Simulation summary

## InLiTe<sub>2</sub> (P-4m2)
r2SCAN+rVV10 results
average volume per atom: 32.5 Å3/atom

## Hf<sub>6</sub>N<sub>6</sub>O<sub>6</sub>W (R-3)
r²SCAN results
average volume per atom: 11.6 Å3/atom

## O<sub>8</sub>Si<sub>2</sub>Sr<sub>2</sub>Th (R-3m)
r2SCAN+rVV10 results
average volume per atom: 12.6 Å3/atom

## Br<sub>4</sub>CsSc (P-1)
HSE results
average volume per atom: 38.3 Å3/atom

## AlF<sub>6</sub>NOZn (C2/m)
r²SCAN results
average volume per atom: 12.6 Å3/atom

## AlGa<sub>2</sub>Ni<sub>3</sub> (P6/mmm)
r²SCAN results
average volume per atom: 13.8 Å3/atom

## ScRhTe (F-43m)
r2SCANh results
average volume per atom: 20.4 Å3/atom

## AgAsIn<sub>2</sub>Te<sub>2</sub> (I-4m2)
r2SCAN+rVV10 results
average volume per atom: 31.6 Å3/atom

## NbNdO<sub>6</sub>Ti (P2<sub>1</sub>/c)
r2SCANh results
average volume per atom: 12.3 Å3/atom

## B<sub>4</sub>ReTc (Pmmn)
r²SCAN results
average volume per atom: 9.0 Å3/atom

## B<sub>2</sub>MnW<sub>2</sub> (Immm)
r²SCAN results
average volume per atom: 10.5 Å3/atom
observed: B2MnW2 (P4/mbm): volume = 10.58 Å³/atom (diffraction)

## BHf<sub>5</sub>N<sub>4</sub> (I4/m)
r²SCAN results
average volume per atom: 12.0 Å3/atom

## CsO<sub>6</sub>SbTi<sub>2</sub> (P6<sub>3</sub>)
r²SCAN results
average volume per atom: 18.0 Å3/atom

## AlAs<sub>2</sub>BrRb<sub>2</sub>Zn (I-4m2)
r²SCAN results
average volume per atom: 27.7 Å3/atom

## Al<sub>3</sub>LiS<sub>8</sub>V<sub>2</sub> (Imm2)
r²SCAN results
average volume per atom: 18.0 Å3/atom

## BaHfSe<sub>3</sub> (Pnma), no spin
r2SCAN+rVV10 results
average volume per atom: 27.1 Å3/atom

## HfZr2TiPt4 (Cm)
r²SCAN results
average volume per atom: 18.3 Å3/atom

## LaTe<sub>4</sub>Y<sub>5</sub> (R-3m)
r2SCAN+rVV10 results
average volume per atom: 31.3 Å3/atom

## BCuF<sub>5</sub> (C2/c)
r2SCAN+U+rVV10 results
average volume per atom: 11.7 Å3/atom

## Cs<sub>2</sub>FeO<sub>4</sub> (Pnma)
r2SCAN+U results
average volume per atom: 21.0 Å3/atom

## Mg5In (Cmcm)
optB86b-vdW results
average volume per atom: 22.8 Å3/atom

## C<sub>5</sub>Y<sub>4</sub> (Pbam)
r²SCAN results
average volume per atom: 16.1 Å3/atom

## FMg<sub>3</sub>N<sub>3</sub>Ta (Pm-3m)
GGA-PBEsol results
average volume per atom: 10.1 Å3/atom

## IMoNaO<sub>6</sub> (P2<sub>1</sub>2<sub>1</sub>2)
r2SCAN+rVV10 results
average volume per atom: 13.8 Å3/atom

## Mg10Ti4TaCO9N5 (P3m1)
r²SCAN results
average volume per atom: 9.5 Å3/atom

## La<sub>2</sub>O<sub>4</sub>Pd (Cmce)
r²SCAN results
average volume per atom: 15.1 Å3/atom
observed: La2O4Pd (I4/mmm): volume = 14.82 Å³/atom (diffraction)

## brannerite-type MnV2O6 (C2/m)
r2SCAN+U results
average volume per atom: 11.3 Å3/atom
observed: volume = 11.39 Å³/atom (diffraction)

## Ge<sub>4</sub>MoZr (P4/mmm)
GGA-PBEsol results
average volume per atom: 16.2 Å3/atom

## BiSb<sub>3</sub>Zn<sub>2</sub> (P2<sub>1</sub>/c)
r²SCAN results
average volume per atom: 31.9 Å3/atom

## Hf<sub>11</sub>Mg<sub>4</sub>N<sub>16</sub> (I4/mmm)
r²SCAN results
average volume per atom: 11.6 Å3/atom

## AgCuIn<sub>2</sub>S<sub>4</sub> (Pc)
r²SCAN results
average volume per atom: 22.9 Å3/atom

## As<sub>4</sub>BrPr<sub>3</sub>Sr<sub>2</sub> (R-3m)
r2SCAN+rVV10 results
average volume per atom: 29.5 Å3/atom